Q: What does r²SCAN give for FeCoAl<sub>2</sub> [P2/m]?
A: The bulk modulus is 148 GPa.

Q: What does r2SCAN+rVV10 give for AsTeCl(01-12) [P3c1] (remark: perhaps lowered by a distortion)?
A: The surface energy is 0.29 J/m².

Q: What does r²SCAN give for V<sub>2</sub>CuSn [C2/m]?
A: The density is 7.67 g/cm³, the energy above competing phases is 59 meV/atom, the cohesive energy is 4.19 eV/atom and the states at Fermi level is 0.05 per eV per atom.

Task: estimate the PBEsol result for LaScCo<sub>2</sub>C<sub>2</sub>(102) [P-4m2] (no spin).
Answer: surface energy 1.64 J/m²

Task: estimate the r²SCAN result for cubic LaCoO<sub>3</sub> [Pm-3m].
Answer: calculated band gap 0.13 eV
As measured, LaCoO3 (rhombohedral distorted perovskite, R-3c) has a band gap of 0.6 eV.

Q: What does r2SCAN+rVV10 give for Sn<sub>2</sub>OS<sub>3</sub> [P2<sub>1</sub>/m]?
A: The formation energy is -0.79 eV per atom.

Q: What does r2SCAN+DMFT at 600 K with a fixed double counting, paramagnetic give for NiPd<sub>3</sub>Cu<sub>2</sub> [P4/mmm] (double counting: fixed, bands: r2scan, kelvin: 600)?
A: The paramagnet's gap by DMFT is 0.0 eV, the paramagnet's largest lasting local moment along one axis by DMFT is 0.74 μB and the largest instantaneous local moment along one axis by DMFT is 1.05 μB.

Q: What does r²SCAN give for Sc<sub>3</sub>InN<sub>4</sub> [P4/nmm]?
A: The volume is 11.7 Å³ per atom.

Q: What does r²SCAN give for Sr3Nb2As4 [P21/c]?
A: The formation energy is -1.05 eV per atom.

Task: estimate the r²SCAN result for NaMo<sub>4</sub>O<sub>6</sub> [P4/mbm] (no spin).
Answer: volume 11.8 Å³ per atom

Task: estimate the r²SCAN result for LiCa2RhH5 [P4/mmm].
Answer: magnetic moment 0.00 μB per atom

Q: What does r²SCAN give for MgTi<sub>2</sub>Au [P2<sub>1</sub>]?
A: The formation energy is -0.33 eV per atom.

Q: What does r²SCAN give for LiBC2O6 [I-42d]?
A: The density is 2.30 g/cm³, the energy above competing phases is 172 meV/atom and the cohesive energy is 5.67 eV/atom.

Task: estimate the r²SCAN result for CeV<sub>3</sub>O<sub>9</sub> [P-1].
Answer: volume 12.9 Å³ per atom

Q: What does r2SCAN+U give for CuFeCrO<sub>3</sub> [Cmcm] (remark: the magnetic order is undecided)?
A: The magnetic moment is 0.69 μB per atom.

Q: What does r²SCAN give for Ti<sub>3</sub>Mn<sub>2</sub>FeN [F-43m]?
A: The formation energy is -0.66 eV per atom.